Simulation summary

When gold monosulfide (space group C2/m, monoclinic) (-2.25% biaxial strain parallel to (100), zero out-of-plane strain) is calculated with r2SCAN+D3(BJ), the calculated Eg is 0.6 eV.
In experiments on unstrained HfSe2 (1T octahedral layered, P-3m1), the band gap is 1.13 eV. When 1T-HfSe2 (space group P-3m1) (+1.5% biaxial strain in the (0001) plane) is calculated with r2SCAN+rVV10, the calculated Eg is 0.9 eV.
When LaYSbO2 (space group I4mm, tetragonal) is calculated with vdW-DF2, the calculated Eg is 0.0 eV.
We ran HSE06 on MgZn5S2Se4 (space group Cm, monoclinic) and found that its calculated Eg is 2.7 eV.
When Nb2Cr3Mo (space group R-3m) (+1% biaxial strain in the (0001) plane, other dimensions held) is calculated with AM05, the calculated Eg is 0.0 eV.
We ran LDA on PbSi4C (space group Imm2, orthorhombic) ([010] axis strained by -3.6%, remaining dimensions unchanged) and found that its calculated Eg is 0.0 eV.
When Ca2AgCd (space group P4/mmm, tetragonal) (with the lattice vectors of Ca2AgIn) is calculated with HSE06, the calculated Eg is 0.0 eV.
We ran LDA on WPt (space group P-1, triclinic) and found that its calculated Eg is 0.0 eV.
When CuSnSb2 (space group Cmmm, orthorhombic) is calculated with HISS, the calculated Eg is 0.0 eV.
We ran HSE06 on ordered Mg0.25Hg0.75S (space group P3m1, trigonal) ([1-100], [0001] shear strain component = +6.75%) and found that its calculated Eg is 0.9 eV.
Experimentally, unstrained GeSe2 (amorphous) has an optical gap of 2.1 eV (298 K). We ran HSE06 on germanium(IV) selenide (space group Pa-3, cubic) (with the lattice vectors of PbSe2) and found that its calculated Eg is 1.0 eV.
When TiSnS4 (space group P3m1, trigonal) (biaxially strained by -1% in the (0001) plane) is calculated with PBEsol+DMFT, the calculated Eg is 0.6 eV.